Computed values

lutetium copper zinc phosphide LuCu₂Zn₂P₃ (space group R3̄m) by DFT (r2SCAN) => volume 16.4 Å³ per atom
tantalum vanadium cobalt silicide TaVCo₂Si₂ (space group Pmc2₁) by DFT (r2SCAN) => volume 12.4 Å³ per atom
lanthanum nickel sulfide La₃Ni₂S₇ (space group I4/mmm) by DFT (r2SCAN) => volume 20.1 Å³ per atom
sodium yttrium tin telluride NaYSnTe₃ (space group Imm2) by r2SCAN+rVV10 => volume 31.5 Å³ per atom
AuCl (space group P42/ncm) by DFT (r2SCAN) => volume 26.2 Å³ per atom
bismuth zirconium oxide Bi₂Zr₂O₇ (space group P2₁2₁2₁) by DFT (r2SCAN) => volume 15.0 Å³ per atom
Cu3Ta7O19 (space group P63/m) by r2SCAN+rVV10 => volume 11.6 Å³ per atom
thallium lead oxide Tl₂Pb₂O₃ (space group I2₁3) by rev-vdW-DF2 => volume 24.6 Å³ per atom
barium copper oxide BaCu₂O₄ (space group P4/mnc) by r2SCAN+U => volume 15.8 Å³ per atom
intermetallic VMo₂Tc (space group Fm3̄m) by DFT (r2SCAN) => volume 14.7 Å³ per atom
intermetallic FeNi₂Pd (space group P4/mmm) by DFT (r2SCAN) => volume 12.1 Å³ per atom
Si₅C₂N₄ (space group P6₃cm) by hybrid DFT (HSE06) => volume 10.7 Å³ per atom
intermetallic LiAuGa (space group P6₃/mmc) by DFT (PBEsol) => volume 15.8 Å³ per atom
dysprosium lutetium oxide Dy₃LuO₆ (space group Ia3̄) by DFT (r2SCAN) => volume 14.6 Å³ per atom
Cu2Ag2Sn (space group R-3m) by r2SCAN+rVV10 => volume 15.7 Å³ per atom
Ni₂Cr₂Ge₂O₉ (space group P3̄c1) by r2SCAN+U => volume 9.6 Å³ per atom
CaCo₂Sb₂O₈ (space group Cmc2₁) by r2SCAN+U => volume 12.7 Å³ per atom
potassium copper tin silicide K₃CuSn₂Si₂ (space group Pmmn) by hybrid DFT (HSE06) => volume 33.0 Å³ per atom
Cs4PbSnGe2 (space group I-4) by DFT (r2SCAN) => volume 43.8 Å³ per atom
BeSiB₂N₄ (space group I4̄) by DFT (r2SCAN) => volume 7.0 Å³ per atom
PHF₄ (space group P2₁/c) by r2SCAN+rVV10 => volume 11.8 Å³ per atom
cobalt ruthenium boride Co₃RuB₅ (space group Cm) by DFT (r2SCAN) => volume 8.6 Å³ per atom
indium niobium oxide InNbO₃ (space group Fd3̄m) by DFT (r2SCAN) => volume 14.8 Å³ per atom
ScPt2Sn (space group Fm-3m) by DFT (r2SCAN) => volume 17.7 Å³ per atom [measured: volume = 17.28 Å³/atom (diffraction)]
ThRu4Sb2As10 (space group C2/m) by DFT (r2SCAN) => volume 19.2 Å³ per atom
NaAl(CN₂)₂ (space group Pbcn) by B3LYP => volume 11.1 Å³ per atom
lutetium scandium selenide LuSc₃Se₄ (space group Pm3̄m) by r2SCANh => volume 20.8 Å³ per atom
calcium cerium niobium oxide CaCeNb₂O₈ (space group C2) by DFT (r2SCAN) => volume 12.6 Å³ per atom
zinc beryllium selenide Zn₃BeSe₄ (space group I4̄2m) by r2SCAN+rVV10 => volume 20.9 Å³ per atom
half-Heusler YAuSn by DFT (r2SCAN) => volume 25.0 Å³ per atom [measured: YAuSn (P63mc): volume = 22.87 Å³/atom (diffraction)]
thallium copper sulfide TlCu₃S₂ (space group P2₁/c) by DFT (r2SCAN) => volume 18.0 Å³ per atom
La₃Ni₂O₇-2222 (space group Cmcm) by r2SCAN+U => volume 12.7 Å³ per atom [measured: volume = 12.56 Å³/atom (diffraction)]